{"formula": "monoclinic Tl₃Cs₂I₂Br₃", "sg": "C2/m", "xc": "r2SCAN", "hole mass (harmonic mean over directions) [m_e]": 0.893}
{"formula": "monoclinic V₆PdPtSi₄", "sg": "Pm", "xc": "PBEsol", "volume [Å³/atom]": 13.2}
{"formula": "orthorhombic NiPt₂Ti₃Si₃", "sg": "Imm2", "xc": "PET-OMat-S (machine-learned potential)", "formation energy [eV/atom]": -0.87}
{"formula": "monoclinic Ag₂C₂N₂SeS", "sg": "Pm", "xc": "PET-MAD-S 1.6 (machine-learned potential)", "remark": "without LO-TO splitting", "highest zone-center phonon frequency [cm-1]": 2125}
{"formula": "B2S3", "sg": "P3121", "xc": "r2SCAN", "volume [Å³/atom]": 18.2, "measured": "B2S3 (P21/c): volume = 20.04 Å³/atom (diffraction)"}
{"formula": "tetragonal InMnRh₂", "sg": "P4/mmm", "case": "collinear up-up-down state", "xc": "AM05", "net magnetic moment [μB/atom]": 0.38}
{"formula": "monoclinic C₇H₅N", "sg": "Pc", "xc": "HSE06+D3", "calculated smallest direct gap [eV]": 4.650, "hole mass (harmonic mean over directions) [m_e]": 5.782}
{"formula": "rhombohedral SbGaF₆", "sg": "R3̄", "xc": "HSE06", "calculated band gap [eV]": 5.24}
{"formula": "tetragonal Zn₆AgHf", "sg": "P4/mmm", "xc": "PET-MAD-S 1.6 (machine-learned potential)", "formation energy [eV/atom]": -0.13}
{"formula": "rhombohedral InAl₅Ag₉", "sg": "R3", "xc": "PET-OMAD-S (machine-learned potential)", "volume [Å³/atom]": 18.1}
{"formula": "monoclinic CdMnMg₂SeTe₃", "sg": "Pm", "xc": "r2SCAN", "remark": "not the ground state", "formation energy [eV/atom]": -0.89}
{"formula": "Bi2WO6", "sg": "Aea2", "case": "-4.5% biaxial strain in the (001) plane", "xc": "PET-OMat-S (machine-learned potential)", "volume [Å³/atom]": 13.4, "measured": "unstrained Bi2WO6 (Pca21): volume = 13.53 Å³/atom (296 K, diffraction)"}
{"formula": "rhombohedral Y₂MgSiSe₆", "sg": "R3̄", "xc": "vdW-DF-cx", "mean electron effective mass [m_e]": 0.25}
{"formula": "trigonal Mn₂CaSb₂", "sg": "P3̄m1", "xc": "WC", "remark": "not the ground state", "net magnetic moment [μB/atom]": 1.72}
{"formula": "monoclinic Si₂HCl₅", "sg": "P2₁/c", "case": "+2.4% [001] uniaxial strain", "xc": "HSE06+D3", "lattice constant a [Å]": 7.403, "lattice constant b [Å]": 12.68, "lattice constant c [Å]": 10.40, "density [g/cm³]": 1.681, "mean distance to the nearest neighbour [Å]": 1.894, "shortest distance from Cl to its first shell of neighbours [Å]": 2.031}
{"formula": "cubic AlPtCoTi", "sg": "F4̄3m", "xc": "PBEsol", "calculated band gap [eV]": 0.00}
{"formula": "cubic NiRb₃H₆", "sg": "Fm3̄m", "xc": "LDA (VWN)", "calculated band gap [eV]": 0.00}
{"formula": "tetragonal Rh₂NpGe₂", "sg": "I4/mmm", "case": "biaxial ε∥ = +1%, (110) plane", "xc": "PBEsol", "lattice constant a [Å]": 4.057, "lattice constant c [Å]": 10.53, "density [g/cm³]": 11.27, "mean distance to the nearest neighbour [Å]": 2.578, "shortest distance from Np to its first shell of neighbours [Å]": 3.118, "longest distance from Np to its first shell of neighbours [Å]": 3.323}
{"formula": "trigonal Mg₂TaTi₃C₂", "sg": "P3m1", "xc": "GAM", "density of states within about 0.2 eV of the Fermi level [states/eV per atom]": 0.733}
{"formula": "rhombohedral WNb₂TiC₄", "sg": "R3m", "xc": "PBEsol", "density of states within about 0.2 eV of the Fermi level [states/eV per atom]": 0.345, "shear modulus (Hill average) [GPa]": 215.8, "Young's modulus (Hill average) [GPa]": 529.5, "elastic constant C11 [GPa]": 602.2, "elastic constant C12 [GPa]": 162.5, "elastic constant C13 [GPa]": 205.1}
{"formula": "hexagonal ZnTi₂N", "sg": "P6₃/mmc", "xc": "BEEF-vdW", "volume [Å³/atom]": 13.4}
{"formula": "cubic Nb₁₅Ti", "sg": "Pm3̄m", "case": "biaxially strained by +2.4% in the (110) plane, cell otherwise fixed", "xc": "PBEsol", "density of states within about 0.4 eV of the Fermi level [states/eV per atom]": 1.495, "energy relative to the unstrained cell [meV/atom]": 22.08, "mean in-plane stress, positive in tension [GPa]": 8.088}
{"formula": "CuZn5Ga4", "sg": "R-3m", "xc": "PBEsol", "remark": "without LO-TO splitting", "highest zone-center phonon frequency [cm-1]": 221}
{"formula": "tetragonal ZnPt₄Fe", "sg": "P4/mmm", "xc": "PBEsol", "lattice constant a [Å]": 2.745, "lattice constant c [Å]": 11.25, "density [g/cm³]": 17.65, "mean distance to the nearest neighbour [Å]": 2.637, "shortest distance from Zn to its first shell of neighbours [Å]": 2.653, "longest distance from Zn to its first shell of neighbours [Å]": 2.745}